Calculated properties

According to r2SCAN, Sn3O4 [P2_1/c] has a computed smallest direct gap of 2.392 eV.
According to HSE06+D3(BJ), C2N2O6S2 [C2/c] (at 1.5 gigapascals) has a computed smallest direct gap of 5.356 eV.
At the r2SCAN level, ordered In0.25Ga0.75N [Pmm2] shows a computed smallest direct gap of 1.237 eV. Measurements on In0.25Ga0.75N (alloy, wurtzite, P63mc) find a band gap of 2.71 eV (film, spectroscopic ellipsometry).
At the M06-2X level, C14H12O8S4 [P-1] shows a computed smallest direct gap of 4.004 eV.
At the vdW-DF3-opt2 level, 15R-ZnS shows a computed smallest direct gap of 1.899 eV. Measurements on ZnS (sphalerite, F-43m) find a band gap of 3.6 eV (at Γ).
According to optB88-vdW, BeZn6Se7 [R3m] has a computed smallest direct gap of 1.324 eV.
According to HSEsol, Na2ZnBr4 [Cmmm] (ε_biax = +2% in the (001) plane) has a computed smallest direct gap of 4.337 eV.
At the HSE06+D3 level, C28H26Pb2 [P-1] shows a computed smallest direct gap of 1.487 eV.
According to HSE06, CsPbSiO3F [P-6m2] has a computed smallest direct gap of 4.859 eV.
At the r2SCANh level, AlN [Fm-3m] shows a computed smallest direct gap of 7.417 eV. Experiment gives AlN (F-43m) a smallest direct gap of 5.93 eV (film, spectroscopic ellipsometry).
At the HSE06+D3(BJ) level, SnSeS [P-3m1] shows a computed smallest direct gap of 1.803 eV.
According to HSE06, CN [Pnnm] (at 4 gigapascals) has a computed smallest direct gap of 6.181 eV and a m_h* (harmonic average over directions) of 0.610 m_e.